First-principles data

* InScGe$_2$O$_7$ in C2: optB88-vdW hole mass (harmonic mean over directions) 1.812 m_e
* SiO2 in C2221, at 2 GPa: PET-OMAD-S (machine-learned potential) (remark: without LO-TO splitting) highest zone-center phonon frequency 1239 cm⁻¹ [lab value: SiO2 (rutile (stishovite), P42/mnm) at ambient pressure: highest zone-centre phonon 967 cm⁻¹ (Raman scattering)]
* intermetallic Pd$_5$Au$_2$Cu in I4/mmm: r²SCAN volume 15.2 Å³ per atom
* Ga$_3$BP$_3$As in Amm2: GGA-PBEsol (remark: doubtful) mean electronic relative permittivity 11.53, long-wavelength refractive index (mean over directions) 3.395
* Na$_4$H$_2$O$_2$BrCl in Pm: r²SCAN volume 15.9 Å³ per atom
* magnesium cyanamide (MgCN$_2$) in R-3m: r²SCAN lattice constant a 3.255 Å, lattice constant c 14.13 Å, density 2.473 g/cm³, mean distance to the nearest neighbour 1.467 Å, mean distance from Mg to its 6 nearest neighbours 2.192 Å [lab value: a = 3.273, c = 14.128 Å (powder X-ray diffraction)]
* orthorhombic silver aluminate, +2.4% shear strain between [001] and [010]: r²SCAN calculated smallest direct gap 1.494 eV
* Pb$_3$CdSTe$_3$ in R3m: r²SCAN calculated smallest direct gap 1.040 eV
* Nd$_3$SiN in Pm-3m: MACE-MPA-0 (machine-learned potential) volume 23.4 Å³ per atom
* intermetallic Ta$_4$NiCo in I422, +1.5% uniaxial strain along [001]: BEEF-vdW density of states within about 0.2 eV of the Fermi level 0.974 states/eV per atom, energy relative to the unstrained cell 3.285 meV/atom, uniaxial stress, positive in tension 4.516 GPa
* cesium lithium zinc selenide (CsLiZnSe$_2$) in I-4m2: PET-OMAD-S (machine-learned potential) lowest optical phonon at the zone centre (negative if imaginary) 59.03 cm⁻¹, mean lattice thermal conductivity at 300 K 1.899 W/(m K), lattice thermal conductivity across the c axis at 300 K 2.279 W/(m K), lattice thermal conductivity along the c axis at 300 K 1.138 W/(m K), mean lattice thermal conductivity at 300 K with a single isotope of each element 1.936 W/(m K)
* cesium silver bromide (Cs$_3$Ag$_2$Br) in P4/mmm: HSE calculated band gap 0.41 eV
* La$_2$AlSbTe$_6$ in Cm: MACE-MPA-0+D3(BJ) (machine-learned potential) volume 34.6 Å³ per atom
* SbGaPAs in R3m: WC (remark: doubtful: it includes the strain energy of another functional's geometry) formation energy 0.09 eV per atom
* intermetallic YScAg$_4$ in C2/m, +1% biaxial strain in the (010) plane: r²SCAN lattice constant a 9.827 Å, lattice constant b 3.581 Å, lattice constant c 7.358 Å, density 7.799 g/cm³, mean distance to the nearest neighbour 2.930 Å, shortest distance from Y to its first shell of neighbours 3.038 Å
* PdNiIn2 in Fm-3m: PBEsol+DMFT largest lasting moment of a d shell in the paramagnet 0.059 μB, largest instantaneous moment of a d shell 0.930 μB, mass enhancement of the quasiparticles 1.177